[r2SCAN+D3(BJ)] skippenite (Bi2Se2Te) (space group R-3m), Br substituting for Te, 1 in 7: calculated largest energy gap near the Fermi level = 0.928 eV, calculated highest occupied to lowest unoccupied eigenvalue gap = 0.000 eV; vs measured: undoped Bi2Se2Te (alloy, R-3m): band gap = 0.25 eV (ARPES at 10-80 K)
[r²SCAN] EuCuGa3 (space group I4mm), Pb substituting for Ga (5-fold site), 1 in 15 (remark: not the ground state): energy of substitution = 0.77 eV